First-principles data

HSE06@PBE run on InGaSSe (space group P-6m2, no. 187), -3% axial strain along [1-100] at fixed cross-section finished: calculated smallest direct gap = 1.569 eV
r2SCAN meta-GGA run on Li3CuCr2F12 (lithium copper chromium fluoride) (space group P-3, no. 147) finished: magnetic moment = 0.22 μB/atom
rev-vdW-DF2 run on ordered Mg0.5Cd0.5O (space group P4mm, no. 99), using the MgGeO2 cell parameters finished: density of states within about 0.2 eV of the Fermi level = 0.251 states/eV per atom, mean Fermi velocity = 3.507 10⁵ m/s
DFT-LDA run on Mg3CdZn4O8 (space group Pm) finished: calculated smallest direct gap = 1.330 eV
GGA-PBEsol run on BiSb (space group P63mc) (remark: doubtful) finished: density of states within about 0.2 eV of the Fermi level = 0.310 states/eV per atom, mean Fermi velocity = 3.171 10⁵ m/s
GGA-PBE run on B2 IrAl, at 2.5 GPa finished: density of states within about 0.2 eV of the Fermi level = 0.277 states/eV per atom, mean Fermi velocity = 4.436 10⁵ m/s
GGA-PBEsol run on AuCo2BiO4 (gold cobalt bismuth oxide) (space group C2/m, no. 12), ε_biax = -3% in the (001) plane finished: volume = 11.5 Å³/atom
GGA-PBEsol run on Ag3In3SnSb (silver indium tin antimonide) (space group Pmm2, no. 25), under uniaxial strain of -1.2% in the [010] direction finished: density of states within about 0.2 eV of the Fermi level = 0.366 states/eV per atom, uniaxial stress, positive in tension = -0.859 GPa
WC run on MoHfSiN (space group R3m, no. 160) finished: density of states within about 0.2 eV of the Fermi level = 0.742 states/eV per atom, mean Fermi velocity = 3.106 10⁵ m/s
DFT-LDA run on rock-salt LiBr (space group Fm-3m, no. 225) (remark: without LO-TO splitting) finished: highest zone-center phonon = 196 cm-1 [observed: LiBr (Fm-3m): highest zone-centre phonon 171 cm⁻¹ (film, 295 K, far-infrared transmission minimum)]
PET-MAD-S 1.6 (machine-learned potential) run on Zr2Sn2SSe7, nanosheet, +2.4% in-plane uniaxial strain perpendicular to the shortest lattice vector finished: energy relative to the unstrained cell = 3.765 meV/atom, uniaxial stress, positive in tension = 1.208 N/m
rev-vdW-DF2 run on WMo2S4Se2 (space group P3m1, no. 156) finished: electron effective mass = 0.66 m_e
PBEsol0 run on zinc-blende AlAs (space group F-43m), at 4 GPa finished: calculated band gap = 2.64 eV [observed: AlAs (F-43m) at ambient pressure: band gap 2.16 eV (298 K)]
GGA-PBE run on ZrPtSe4, sheet finished: mean distance to the nearest neighbour = 2.591 Å, height between the outermost atoms = 3.214 Å, lattice constant a = 3.773 Å, lattice constant b = 6.195 Å, mean distance from the Zr site to its 6 nearest neighbours = 2.701 Å
GGA-PBEsol run on VW3 (space group Cmmm), +2.4% biaxial strain in the (010) plane finished: density of states within about 0.2 eV of the Fermi level = 0.476 states/eV per atom, mean Fermi velocity = 6.055 10⁵ m/s, energy relative to the unstrained cell = 22.69 meV/atom, mean in-plane stress, positive in tension = 9.883 GPa
MACE-MPA-0+D3(BJ) (machine-learned potential) run on BaCuF4 (barium copper fluoride) (space group Cmc2_1, no. 36), ε_biax = +3% in the (001) plane finished: volume = 15.4 Å³/atom [observed: unstrained BaCuF4 (Cmc21): volume 14.46 Å³/atom (diffraction)]
SevenNet-l3i5 (machine-learned potential) run on ordered W0.25Mo0.75 (space group P2/m, no. 10) finished: shear modulus (Hill average) = 53.67 GPa, Young's modulus (Hill average) = 151.3 GPa, Poisson's ratio (Hill average) = 0.410, longitudinal speed of sound in a polycrystal = 5.361 km/s, transverse speed of sound in a polycrystal = 2.095 km/s, elastic Debye temperature = 280.5 K
BLYP run on B2 AlRh (space group Pm-3m, no. 221) finished: elastic constant C13 = 129.1 GPa, elastic constant C33 = 242.6 GPa, elastic constant C44 = 85.07 GPa, Poisson's ratio (Hill average) = 0.310, longitudinal speed of sound in a polycrystal = 5.896 km/s, transverse speed of sound in a polycrystal = 3.093 km/s
SevenNet-l3i5+D3(BJ) (machine-learned potential) run on SnGeSi2O8 (space group C2, no. 5) finished: formation energy = -2.14 eV/atom
HSE06@PBE run on ordered Ga0.5Al0.5Sb (space group R3m, no. 160), under uniaxial strain of -1.5% in the [0001] direction finished: calculated band gap = 0.71 eV
GGA-PBEsol run on Sr3SiS (space group P3m1, no. 156) finished: formation energy = -0.76 eV/atom
PET-MAD-S 1.6 (machine-learned potential) run on Na2InClBr2 (space group P3m1, no. 156) finished: elastic constant C44 = 14.88 GPa, Poisson's ratio (Hill average) = 0.291, longitudinal speed of sound in a polycrystal = 3.197 km/s, transverse speed of sound in a polycrystal = 1.736 km/s, elastic Debye temperature = 189.8 K
GGA-PBEsol run on InAl2Sb2As (space group P3m1) finished: bulk modulus = 54 GPa
r2SCAN+rVV10 run on Fe3InO6 (iron indium oxide) (space group R3, no. 146) finished: magnetic moment = 0.50 μB/atom